DFT results

Compound & Space group & Method & Calculated electronic band gap [eV] & experiment \\
\hline
tellurium trioxide (TeO$_{3}$) & R$\bar{3}$c & HSE06 & 2.62 & band gap 3.1 eV (reanalysis of a published diffuse reflectance spectrum) \\